| compound | space group | theory | remark | result | measured |
|---|---|---|---|---|---|
| Ag2In2GeS6 | Cc | DFT-HSE06 | - | calculated smallest direct band-gap energy E_g,dir 2.07 eV; calculated band gap with SOC 2.06 eV | optical gap = 1.96 eV (single crystal, 300 K, at fixed absorption level 300 cm-1, optical transmission), optical gap = 1.96 eV (single crystal, 300 K) |
| Tl3IBrF | P21/m | DFT-HSE06 | - | calculated smallest direct band-gap energy E_g,dir 3.28 eV; calculated band gap with SOC 2.93 eV; calculated min. direct gap (incl. SOC) 3.02 eV | - |
| CaBi2HfO6 | R3 | DFT-r2SCAN | - | calculated smallest direct band-gap energy E_g,dir 3.68 eV; calculated band gap with SOC 3.01 eV | - |
| BaAgCuCl5 | C2/c | DFT-HSE06 | - | calculated smallest direct band-gap energy E_g,dir 0.63 eV | - |
| KVO(SO4)2 | P212121 | DFT-HSE06 | - | calculated smallest direct band-gap energy E_g,dir 3.22 eV; calculated band gap with SOC 3.22 eV | - |
| BaFe2Nb2O9 | Fmm2 | r2SCAN+U | - | calculated smallest direct band-gap energy E_g,dir 1.71 eV | - |
| Sr2SnS3 | Immm | DFT-HSE06 | - | calculated smallest direct band-gap energy E_g,dir 2.19 eV; calculated band gap with SOC 2.02 eV; calculated min. direct gap (incl. SOC) 2.12 eV | - |
| YAgF4 | I41md | DFT-HSE06 | - | calculated smallest direct band-gap energy E_g,dir 4.26 eV; calculated band gap with SOC 4.21 eV | - |
| Pr3(BO3)2Cl3 | P63/m | DFT-r2SCAN | 4f levels left out | calculated smallest direct band-gap energy E_g,dir 5.34 eV | - |
| CaGa2Te4 | I-4 | r2SCAN+rVV10 | - | calculated smallest direct band-gap energy E_g,dir 2.04 eV; calculated band gap with SOC 1.60 eV | - |
| CaCuP | P63/mmc | DFT-HSE06 | - | calculated smallest direct band-gap energy E_g,dir 1.35 eV; calculated band gap with SOC 0.40 eV; calculated min. direct gap (incl. SOC) 1.34 eV | CaCuP (hexagonal, planar Cu-P sheets, P63/mmc): band gap = 0.9 eV (film, optical transmission and reflection) |
| KNa2ScBr6 | R3 | DFT-HSE06 | - | calculated smallest direct band-gap energy E_g,dir 4.82 eV; calculated band gap with SOC 4.67 eV; calculated min. direct gap (incl. SOC) 4.67 eV | - |
| CuAl2Se3I | Cm | DFT-HSE06 | - | calculated smallest direct band-gap energy E_g,dir 2.44 eV; calculated band gap with SOC 2.38 eV; calculated min. direct gap (incl. SOC) 2.41 eV | - |
| Pb2OF2 | P42/nmc | DFT-HSE06 | - | calculated smallest direct band-gap energy E_g,dir 4.09 eV; calculated band gap with SOC 3.71 eV; calculated min. direct gap (incl. SOC) 3.90 eV | - |
| KYP4O12 | P21 | DFT-r2SCAN | - | calculated smallest direct band-gap energy E_g,dir 6.29 eV | - |
| β-K2SO4-type Rb2CoCl4 | - | DFT-HSE06 | - | calculated smallest direct band-gap energy E_g,dir 4.59 eV | - |
| Zn2SnS4 | P-42m | DFT-HSE06 | - | calculated smallest direct band-gap energy E_g,dir 2.28 eV; calculated band gap with SOC 2.27 eV; calculated min. direct gap (incl. SOC) 2.27 eV | - |
| C24H36N10Ni | P-1 | DFT-HSE06 | - | calculated smallest direct band-gap energy E_g,dir 3.77 eV; calculated band gap with SOC 3.68 eV | - |
| La2AgCuO2Se2 | P-4m2 | DFT-r2SCAN | - | calculated smallest direct band-gap energy E_g,dir 1.73 eV | - |
| Sr2GeO4 | I4/mmm | DFT-HSE06 | - | calculated smallest direct band-gap energy E_g,dir 5.00 eV; calculated band gap with SOC 4.59 eV | - |
| CaBi2S4 | Cmcm | r2SCAN+rVV10 | - | calculated smallest direct band-gap energy E_g,dir 1.44 eV; calculated band gap with SOC 0.54 eV | - |
| KCdPdCl6 | C2 | DFT-HSE06 | - | calculated smallest direct band-gap energy E_g,dir 2.01 eV | - |
| TlPbMnCl6 | P1 | DFT-HSE06 | - | calculated smallest direct band-gap energy E_g,dir 1.73 eV; calculated band gap with SOC 1.73 eV | - |
| K2BaPu3O12 | P-1 | DFT-r2SCAN | - | calculated smallest direct band-gap energy E_g,dir 1.08 eV; calculated band gap with SOC 0.79 eV | - |